DFT results

HSE06 hybrid DFT predicts that Au₂Cr₂O₇ (gold chromium oxide) (space group C2/m) (lattice parameters set to Ag₂Cr₂O₇ values) has a computed smallest valence-to-conduction band gap at the same k-point of 0.771 eV.
Measurements on MgGeO3 (Pbca) find an optical gap of 5.68 eV (polycrystal, 295 K, diffuse reflectance). HSE06 hybrid DFT predicts that post-perovskite magnesium metagermanate (space group Cmcm) has a computed smallest valence-to-conduction band gap at the same k-point of 4.835 eV.